[HSEsol] mercury(I) sulfate [P2/c, monoclinic]: energy of formation = -1.06 eV/atom; vs experiment: formation enthalpy = -740 kJ/mol (298.15 K, CODATA evaluation of measurements)
[vdW-DF3-opt2] CdMoTeO6 [P-421m]: energy of formation = -1.65 eV/atom
[BLYP] Cu2Rb2S4Ti [P4_2/mcm, tetragonal]: energy of formation = -1.14 eV/atom
[hybrid DFT (HSE06)] tetragonal cesium superoxide: energy of formation = -0.84 eV/atom; vs experiment: formation enthalpy = -286.2 kJ/mol, or -0.9888 eV/atom (single crystal, 298 K)